Computed values

[HSE] B19 TiAu (Pmma) (remark: doubtful): shear modulus (VRH average) = 57.47 GPa, Young's modulus (Voigt–Reuss–Hill average) = 152.0 GPa, Voigt-Reuss-Hill Poisson ratio ν_VRH = 0.323, isotropic aggregate V_P = 4.276 km/s, aggregate shear-wave velocity V_S = 2.187 km/s, elastic Debye temperature θ_D = 284.1 K
[GGA-PBEsol] trigonal BiInSeTe (No. 156), (3+3) SL: shear modulus (VRH average) = 24.16 GPa, Young's modulus (Voigt–Reuss–Hill average) = 60.45 GPa, Voigt-Reuss-Hill Poisson ratio ν_VRH = 0.251, isotropic aggregate V_P = 3.124 km/s, aggregate shear-wave velocity V_S = 1.801 km/s, elastic Debye temperature θ_D = 192.5 K
[r²SCAN] tetragonal copper indium selenide (CuInSe2) (No. 115): shear modulus (VRH average) = 23.31 GPa, Young's modulus (Voigt–Reuss–Hill average) = 62.11 GPa, C11 = 101.5 GPa, C12 = 32.76 GPa, C13 = 52.02 GPa, C33 = 79.95 GPa [experiment: CuInSe2 (I-42d): shear modulus = 21.81 GPa (polycrystal, 295 K, from pulse-echo speeds of sound); CuInSe2 (chalcopyrite, I-42d): Young's modulus = 68.8 GPa (ultrasound)]
[PET-OMAD-S (machine-learned potential)] monoclinic potassium aluminum indium antimonide (K2AlInSb2) (No. 10), (2+2) SL: shear modulus (VRH average) = 8.08 GPa, Young's modulus (Voigt–Reuss–Hill average) = 21.62 GPa, Voigt-Reuss-Hill Poisson ratio ν_VRH = 0.338, isotropic aggregate V_P = 2.949 km/s, aggregate shear-wave velocity V_S = 1.459 km/s, elastic Debye temperature θ_D = 150.8 K